DFT results

crystal & space group & case & theory & result & observed \\
\hline
Zr3P4 & I-43d, No. 220 & - & LDA & formation enthalpy -1.23 eV/atom & - \\
Hf2Fe2Ir2InGa & P-4m2, No. 115 & in the unit cell of Hf2Fe2Ir2AlGa & LDA & average DOS within approximately ±0.4 eV of the Fermi level 0.367 states/eV per atom & - \\
manganese ditelluride & Pnnm, No. 58 & - & HSE06 & calculated band gap 0.00 eV & - \\
Co5Al7 & Amm2 & +1.5% shear strain between [100] and [010] & HSE06 & calculated band gap 0.00 eV & - \\
cubic aluminium nitride & F-43m, No. 216 & at 12 GPa & MEAM (force field) & V/N 9.9 Å3/atom & AlN (P63mc) at ambient pressure: volume 10.43 Å³/atom (diffraction) \\
Co4Al3Ge & Pmmm, No. 47 & - & r2SCAN & calculated band gap 0.00 eV & - \\
Hf3Rh & Cmcm, No. 63 & in the unit cell of Ti3Rh & PBEsol & elastic-constant Debye temperature TD 299.9 K & - \\
BaNa6P & R-3m, No. 166 & - & r2SCAN & V/N 41.5 Å3/atom & - \\
Na2BrI & P4/mmm, No. 123 & - & PBEsol & V/N 29.7 Å3/atom & - \\
AgPbSeF & P4/nmm & - & r2SCAN & formation enthalpy -1.18 eV/atom & - \\
CoNiAl2 & Fm-3m & on the lattice of NiAgAl2 & PBEsol & total magnetic moment per atom 0.21 Bohr magnetons per atom & - \\
RuPtNi2Ge2 & P4mm, No. 99 & - & r2SCAN & V/N 13.3 Å3/atom & - \\